First-principles data

Calculations on substitutional In on the Sn site (In_Sn) (site 2 of 4) in trigonal SnGe (P3m1, trigonal) (+1% equibiaxial strain parallel to (0001), In doping level 6.25%) with DFT-PBEsol (remark: doubtful) yield a net spin moment of the cell of 0.128 μB and a largest spin moment on one atom of 0.009 μB. With vdW-DF-cx, we obtain for neutral Nb on the Ge site (Nb_Ge) in trigonal NbGe2 (P3212, trigonal) (27 atoms/cell) a density of states within about 0.4 eV of the Fermi level of 0.389 states/eV per atom. Calculations on the (11-20) surface of AuCrO2 (R-3m) (9.1 Å film) with vdW-DF-C09 yield an ionization potential of 4.45 eV. With DFT-PBE, we obtain for cubic LuAu2In (Fm-3m, cubic) a density of states within about 0.4 eV of the Fermi level of 0.384 states/eV per atom. With DFT-PBEsol, we obtain for a neutral N vacancy in BN (Cmc21) (under +1% of biaxial strain in the (11-20) plane, 32-atom cell) a net spin moment of the cell of 1 μB and a largest spin moment on one atom of 0.327 μB. With DFT (r2SCAN), we obtain for substitutional Al on the Ge site (Al_Ge) (4-fold site) in spinel Ge3N4 (substituted fraction x = 1/12) (remark: doubtful) a net spin moment of the cell of 0.010 μB and a largest spin moment on one atom of 0.001 μB. Calculations on hexagonal Y4BiSbS3 (P-6m2, hexagonal) with PET-OMat-S (machine-learned potential) yield an energy of formation of -1.46 eV per atom. With DFT (r2SCAN), we obtain for Nb2CIn MAX phase a lattice constant a of 3.187 Å and a lattice constant c of 14.41 Å. Experimentally, Nb2CIn (P63/mmc) has a = 3.169, c = 14.352 Å (293 K, powder XRD). Calculations on rock-salt ScN (Fm-3m, cubic) with DFT (LDA) yield a Poisson's ratio (Hill average) of 0.190, a longitudinal speed of sound in a polycrystal of 10.14 km/s, a transverse speed of sound in a polycrystal of 6.268 km/s and an elastic Debye temperature of 928.4 K. In experiments on it, the Debye temperature is 721 K. With PBEsol+D3, we obtain for a (11-20)-oriented surface of trigonal InGaAlAs3 (P3m1, trigonal) (4.1 Å thick layer) an electron affinity of 3.71 eV. With DFT-PBE, we obtain for a (001)-oriented surface of CrB-type NiB (10.4 Å thick layer) a density of states within about 0.2 eV of the Fermi level of 0.282 states/eV per atom. With PET-OMat-S (machine-learned potential), we obtain for a (0001)-oriented surface of ecandrewsite (ZnTiO3) (4.6 Å thick layer) a surface energy of 0.55 J/m².